{"formula": "Si3GeSn2", "sg": "#156", "xc": "PET-OMAD-S (machine-learned potential)", "formation energy per atom [eV/atom]": 0.11}
{"formula": "HfScW2Mo2", "sg": "Imm2", "xc": "PET-MAD-S 1.6 (machine-learned potential)", "formation energy per atom [eV/atom]": -0.09}
{"formula": "InAlO3", "sg": "Cm", "xc": "DFT (PBEsol)", "formation energy per atom [eV/atom]": -2.30}
{"formula": "ordered PtNiSi1.5Ge0.5", "sg": "#107", "xc": "DFT (PBEsol)", "formation energy per atom [eV/atom]": -0.50}
{"formula": "Sc2TaNbRu4Si4", "sg": "Pm", "xc": "RPBE", "remark": "doubtful: it includes the strain energy of another functional's geometry", "formation energy per atom [eV/atom]": -0.73}
{"formula": "AlInGa6P4As4", "sg": "P1", "xc": "PET-MAD-S 1.6+D3(BJ) (machine-learned potential)", "formation energy per atom [eV/atom]": -0.48}
{"formula": "MoSiC2", "sg": "#160", "xc": "DFT (PBE)", "formation energy per atom [eV/atom]": 0.25}
{"formula": "SrAgAs", "sg": "#194", "xc": "PET-OMat-S+D3(BJ) (machine-learned potential)", "formation energy per atom [eV/atom]": -0.78}
{"formula": "Hf4TlSn2", "sg": "#65", "xc": "DFT-LDA", "remark": "doubtful: it includes the strain energy of another functional's geometry", "formation energy per atom [eV/atom]": -0.08}
{"formula": "Ir2ZnSi2", "sg": "#164", "xc": "PET-MAD-S 1.6 (machine-learned potential)", "remark": "doubtful: it relaxed to a cell whose proportions differ from the given one's by over 8%", "formation energy per atom [eV/atom]": -0.53}
{"formula": "PbTe", "sg": "#194", "xc": "DFT (PBEsol)", "formation energy per atom [eV/atom]": -0.32, "experiment": "PbTe (B1, Fm-3m): formation enthalpy -73.2 kJ/mol (298 K)"}
{"formula": "WSSe", "sg": "#160", "case": "two-dimensional structure, number of layers: 1", "xc": "DFT-LDA", "formation energy per atom [eV/atom]": -0.78}
{"formula": "Hg2ZnTe3", "sg": "#44", "xc": "DFT (PBEsol)", "remark": "doubtful: it includes the strain energy of another functional's geometry", "formation energy per atom [eV/atom]": -0.20}
{"formula": "K2Ag2SiGeO6", "sg": "C2", "xc": "SevenNet-l3i5 (machine-learned potential)", "formation energy per atom [eV/atom]": -1.54}
{"formula": "marcasite-type RuSb2", "xc": "revTPSS", "remark": "doubtful: it includes the strain energy of another functional's geometry", "formation energy per atom [eV/atom]": -0.28, "experiment": "formation enthalpy -50.4 kJ/mol, or -0.174 eV per atom (give or take 0.016, by direct synthesis calorimetry)"}
{"formula": "Hf8Al3Ge", "sg": "#89", "xc": "PET-OMat-S (machine-learned potential)", "formation energy per atom [eV/atom]": -0.37}
{"formula": "PbTiCl3I3", "sg": "#143", "case": "two-dimensional structure, number of layers: 1", "xc": "DFT-LDA", "formation energy per atom [eV/atom]": -1.30}
{"formula": "CdI2-type PtSe2", "case": "two-dimensional structure, number of layers: 1", "xc": "DFT (PBEsol)", "remark": "doubtful: it includes the strain energy of another functional's geometry", "formation energy per atom [eV/atom]": -0.35}
{"formula": "TaRe", "sg": "#65", "xc": "DFT-LDA", "formation energy per atom [eV/atom]": -0.19}
{"formula": "ordered Mg0.25Cd0.25Zn0.125Hg0.375Te", "sg": "#8", "xc": "DFT (PBE)", "formation energy per atom [eV/atom]": -0.44}
{"formula": "ordered V2CoNiSi0.5Ge1.5", "sg": "#42", "xc": "r2SCAN meta-GGA", "remark": "doubtful: it includes the strain energy of another functional's geometry", "formation energy per atom [eV/atom]": -0.35}
{"formula": "CrMnTe2", "sg": "#164", "xc": "MACE-MPA-0 (machine-learned potential)", "remark": "doubtful: it relaxed to a cell whose proportions differ from the given one's by over 8%", "formation energy per atom [eV/atom]": -0.11}
{"formula": "ordered K0.5Li0.5TaO3", "sg": "#146", "xc": "r2SCAN meta-GGA", "remark": "doubtful: it includes the strain energy of another functional's geometry", "formation energy per atom [eV/atom]": -2.90}
{"formula": "Sc3TaO7", "sg": "#20", "xc": "DFT (PBE)", "formation energy per atom [eV/atom]": -3.27}
{"formula": "InGaO3", "sg": "#8", "xc": "DFT-LDA", "formation energy per atom [eV/atom]": -1.87}
{"formula": "Ti2TaNbMo2Si12", "sg": "C2", "xc": "DFT (PBE)", "remark": "doubtful: it includes the strain energy of another functional's geometry", "formation energy per atom [eV/atom]": -0.52}
{"formula": "Nb4C3", "sg": "R-3m", "xc": "DFT (PBEsol)", "formation energy per atom [eV/atom]": -0.62}
{"formula": "TiN", "xc": "r2SCAN meta-GGA", "formation energy per atom [eV/atom]": -1.95, "experiment": "formation enthalpy -338.1 kJ/mol (298 K)"}
{"formula": "HfZrPt2Se8", "sg": "C2/m", "xc": "PBE+D3(BJ)", "formation energy per atom [eV/atom]": -0.76}
{"formula": "ordered ScSbS1.5Te1.5", "sg": "#8", "xc": "rev-vdW-DF2", "remark": "doubtful: it includes the strain energy of another functional's geometry", "formation energy per atom [eV/atom]": -0.83}
{"formula": "ordered MgSi0.5Ge0.5O3", "sg": "#8", "xc": "DFT (PBE)", "formation energy per atom [eV/atom]": -2.30}
{"formula": "YSc7N8", "sg": "#166", "xc": "DFT (PBEsol)", "remark": "doubtful: it includes the strain energy of another functional's geometry", "formation energy per atom [eV/atom]": -2.05}